DFT results

GGA-PBEsol run on C15 NdIr2 finished: energy of formation = -0.68 eV per atom [lab value: formation enthalpy = -203 kJ/mol (give or take 0.016, by direct synthesis calorimetry)]
r2SCAN0 run on Bi2 Ca1 [Cmcm] finished: lattice constant a = 4.751 Å, lattice constant b = 17.323 Å, lattice constant c = 4.507 Å [lab value: a = 4.697, b = 17.069, c = 4.613 Å (diffraction, on the paper's own axes)]
rev-vdW-DF2 run on ordered chalcopyrite ZnSnP2 finished: lattice constant a = 5.671 Å, lattice constant c = 11.379 Å [lab value: a = 5.65, c = 11.3 Å (chalcopyrite, 298 K)]
HSE06+D3 run on hexagonal La2O3 finished: elastic constant C33 = 139 GPa, elastic constant C44 = 73.4 GPa, elastic constant C66 = 47.1 GPa
revPBE run on SrFe2As2 [I4/mmm] (remark: without LO-TO splitting) finished: top optical phonon = 263 cm⁻¹ [lab value: highest zone-centre phonon = 264 cm⁻¹ (tetragonal ThCr2Si2 type, 300 K, polarized Raman scattering)]
DD-r2SCANH with spin-orbit coupling run on B1 BaO, on the r2SCAN structure finished: calculated band gap = 4.29 eV [lab value: band gap = 4.0 eV (rocksalt)]
r2SCAN+U, with HSE06's ε∞ run on cubic RbMnF3 (remark: with the DFT code's ε∞) finished: static permittivity = 7.7 [lab value: static permittivity = 7.1 (single crystal, infrared reflectivity at room temperature)]
MS2 run on SrIn2As2 [P63/mmc] finished: elastic constant C33 = 92.1 GPa, elastic constant C44 = 29.0 GPa, elastic constant C66 = 33.4 GPa
CAM-B3LYP run on Cl1 O8 Pb2 Se2 V1 [P2_1], on the r2SCAN structure finished: calculated least direct gap = 5.55 eV
HSE06 run on Cs2 I6 Te1 [Fm-3m] finished: lattice constant a = 11.987 Å [lab value: a = 11.709 Å (300 K, time-of-flight neutron powder diffraction)]
DD-r2SCANH with spin-orbit coupling run on Bi1 Cl1 O2 Pb1 [Cmcm], on the r2SCAN structure finished: calculated least direct gap = 3.55 eV [lab value: optical gap = 2.45 eV (at an unstated temperature, by diffuse reflectance, on a powder)]
HSE06 run on orthorhombic Cr7C3 finished: energy of formation = 0.28 eV per atom [lab value: formation enthalpy = -149.2 kJ/mol (298 K, adiabatic oxygen combustion calorimetry)]
RPBE run on Gd1 Pt1 [Pnma] finished: net moment = 3.58 μB per atom [lab value: net moment = 3.35 μB/atom (at 4.2 K, from the spontaneous magnetisation)]
MS2 run on La2S3 [Pnma] finished: volume = 24.9 Å³ per atom [lab value: volume = 25.78 Å³/atom (diffraction)]
r2SCAN+D4 run on defect chalcopyrite ZnGa2Se4 [I-4] finished: energy of formation = -0.77 eV per atom
optB88-vdW run on rutile ZnF2 finished: energy of formation = -2.48 eV per atom [lab value: formation enthalpy = -2.641 eV/atom (298 K, fluorine bomb calorimetry)]
r2SCAN+D4 run on Co2 Fe1 Ga1 [Fm-3m] finished: net moment = 1.28 μB per atom [lab value: saturation moment per atom = 1.29 μB (at 4.2 or 5 K)]
B3LYP run on L12 ScPt3 [Pm-3m] finished: net moment = 0.07 μB per atom
MS2 run on Co3Al2Si3O12 [Ia-3d] (remark: in its own antiferromagnetic order) finished: net moment = 0.00 μB per atom
LDA run on AlSb [F-43m] finished: elastic constant C33 = 84.4 GPa, elastic constant C44 = 38.8 GPa, elastic constant C66 = 38.8 GPa [lab value: C44 = 41.55 GPa (sphalerite, 300 K, ultrasonic wave propagation)]
B3LYP run on Co1 Li3 Mn1 Ni1 O6 [C2] finished: spin moment of Ni = 1.65 μB, spin moment of Mn = 2.61 μB
GGA-PBEsol run on Lu5 Sn3 [P6_3/mcm] finished: volume = 25.4 Å³ per atom
PBE0 run on long-period superstructure epsilon-Cu3Sn finished: volume = 14.3 Å³ per atom [lab value: volume = 14.27 Å³/atom (293 K, diffraction)]
optB86b-vdW run on rock-salt EuS [Fm-3m] finished: energy of formation = -2.31 eV per atom [lab value: formation enthalpy = -106.7 kcal/mol (298 K)]